Al1 Au1 S2 (C2/c, No. 15), -0.75% (001) biaxial strain
functional: DFT (PBEsol)
calculated energy gap: 0.58 eV

Hg2 Mg3 Se3 Te2 (Cm, No. 8)
functional: evGW0@r2SCAN
calculated minimum vertical band gap: 1.511 eV

Al1 As1 H1 Na1 (P63mc, No. 186), at p = 3 GPa
functional: r2SCAN meta-GGA
calculated energy gap: 2.43 eV

Cu2 Ge1 Se1 Te2 (Cm, No. 8)
functional: OFR2
D(E) averaged from about 0.4 eV below to about 0.4 eV above EF: 0.293 states/eV per atom

strontium pyroantimonate (Imma, No. 74), -0.8% (001) biaxial strain
functional: optB86b-vdW
calculated minimum vertical band gap: 2.121 eV

SrCuSeF (P4/nmm), +2% uniaxial strain along [110]
functional: WC
calculated energy gap: 1.04 eV
measured: SrCuSeF (P4/nmm): band gap 2.8 eV (film, UV-vis-NIR optical transmission)

Al4 N3 P1 (I-42m, No. 121)
functional: MACE-MPA-0 (machine-learned potential)
volume per atom: 12.7 Å^3/atom

Heusler VNi2Al
functional: DFT (PBEsol)
remark: without LO-TO splitting
maximum zone-center phonon frequency (no LO-TO splitting): 337 cm⁻¹

Ca5 S4 Se1 (C2/m, No. 12)
functional: DFT (PBEsol)
volume per atom: 22.9 Å^3/atom

Ba2 In1 Mg3 (R-3m, No. 166), at the lattice parameters of Ba2Mg3Al
functional: HSE06 hybrid DFT
remark: without LO-TO splitting
maximum zone-center phonon frequency (no LO-TO splitting): 224 cm⁻¹

Al3 Hf1 Ir3 Mg3 Zr2 (Imm2, No. 44)
functional: DFT (PBEsol)
formation enthalpy: -0.63 eV/atom

SiC (Imm2), +3% biaxial strain in the (001) plane
functional: GFN1-xTB (tight binding)
elastic strain energy: 28.38 meV per atom
avg. in-plane stress (+ = tension): 12.13 GPa

Cs1 Sb1 Sn1 (R3m, No. 160), at the lattice parameters of RbSnSb
functional: DFT (PBEsol)
calculated energy gap: 0.32 eV

Pt1 Y3 Zn2 (P4/mmm, No. 123)
functional: DFT (PBEsol)
basal-plane ρλ: 13.16 10⁻¹⁶ Ω m²
ρ0λ along c: 25.21 10⁻¹⁶ Ω m²
νH: 0.289
longitudinal wave velocity of the polycrystalline aggregate: 4.185 km/s
speed of sound (shear waves, polycrystal): 2.281 km/s
Debye temperature from elastic constants: 273.1 K

Hf1 O4 Zn2 (C2/m, No. 12)
functional: SevenNet-l3i5+D3(BJ) (machine-learned potential)
formation enthalpy: -2.31 eV/atom

Li2TiO3 (Cmmm)
functional: SCAN+rVV10
volume per atom: 9.1 Å^3/atom
measured: Li2TiO3 (C2/c): volume 8.86 Å³/atom (diffraction)

Al1 In1 N4 Sc2 (R3m, No. 160)
functional: PET-OMat-S (machine-learned potential)
bulk modulus K: 193 GPa

As1 N2 Sb1 V4 (P-6m2, No. 187)
functional: r2SCAN meta-GGA
volume per atom: 12.4 Å^3/atom

stannite Cu2ZnGeSe4 (I-42m), -3.6% uniaxial strain along [100]
functional: LAK
calculated minimum vertical band gap: 0.351 eV
measured: unstrained Cu2ZnGeSe4 (I-4): band gap 1.38 eV (powder, diffuse reflectance)

L12-ordered Fe3Pt, -3% (111) biaxial strain
functional: MACE-MPA-0 (machine-learned potential)
volume per atom: 12.6 Å^3/atom
measured: unstrained Fe3Pt (Pm-3m): volume 14.49 Å³/atom (diffraction)

Zr2Ti2GeSi (P4mm), +2% biaxial strain in the (001) plane
functional: r2SCAN meta-GGA
volume per atom: 18.4 Å^3/atom

Al3 As2 In1 Sb2 (Pm, No. 6)
functional: DFT (PBEsol)
formation enthalpy: -0.21 eV/atom

Ag2 Cu1 (I4/mmm, No. 139)
functional: PET-OMat-S (machine-learned potential)
volume per atom: 15.8 Å^3/atom

Ag2 Cs2 Hf1 S1 Se3 (P1, No. 1)
functional: r2SCAN meta-GGA
static dielectric constant: 8.2

dihafnium nitride (P-3m1, No. 164)
functional: HSE06 hybrid DFT
formation enthalpy: -1.29 eV/atom

Pb5 Si2 Sn1 (I-4, No. 82)
functional: AM05
calculated energy gap: 0.00 eV

AlN (Fm-3m), +1.2% shear strain between [110] and [001]
functional: DFT (PBEsol)
elastic strain energy: 1.164 meV per atom
shearing stress: 3.760 GPa

Se2 Tl1 Y1 (P63/mmc, No. 194), -2% (0001) biaxial strain
functional: PET-OMat-S (machine-learned potential)
volume per atom: 28.8 Å^3/atom

iron monoaluminide (Imma, No. 74), at p = 2 GPa
functional: r2SCAN meta-GGA
unit-cell edge length a: 3.122 Å
unit-cell edge length b: 3.990 Å
unit cell dimension c: 8.053 Å
density ρ: 5.483 g/cm3
mean nearest-neighbour distance: 2.466 Å
shortest bond length from Fe to its first coordination sphere: 2.391 Å
measured: FeAl (Pm-3m) at ambient pressure: density 5.6 g/cm³

Ge1 O8 Si3 (P-4, No. 81)
functional: HSE06 hybrid DFT
remark: doubtful: it includes the strain energy of another functional's geometry
mixing energy relative to SiO2 and GeO2 in the I-42d structure: 9.388 meV per atom

Cl1 Cs1 F6 (R-3, No. 148)
functional: DFT (PBEsol)
remark: doubtful
unit-cell edge length a: 7.894 Å

Mo1 N1 Ti1 (P4/nmm, No. 129)
functional: SG4
C33: 480.6 GPa
C44: 104.4 GPa
νH: 0.292
longitudinal wave velocity of the polycrystalline aggregate: 7.600 km/s
speed of sound (shear waves, polycrystal): 4.120 km/s
Debye temperature from elastic constants: 604.8 K